Calculated properties

* Co2Pt2CuAl in P4mm, No. 99: PBEsol+DMFT theoretical band gap 0.0 eV
* Pb2Mg2SeSTe2 in Pm, No. 6: HSE06 energy of formation -0.8 eV/atom
* PdSe2 in Pbca, No. 61, uniaxially strained by -2% along [100]: PBEsol lattice constant a 6.211 Å, lattice constant b 6.026 Å, lattice constant c 6.193 Å, density 7.575 g/cm³, mean distance to the nearest neighbour 2.477 Å, shortest distance from Pd to its first shell of neighbours 2.534 Å; vs experimental value: PdSe2 (Pbca): a = 5.741, b = 5.866, c = 7.691 Å (powder, on the paper's own axes); unstrained PdSe2 (distorted pyrite-type orthorhombic, Pbca): density 6.77 g/cm³
* NbAl2 in Pmmn, No. 59: MACE-MPA-0 (machine-learned potential) volume 16 Å³/atom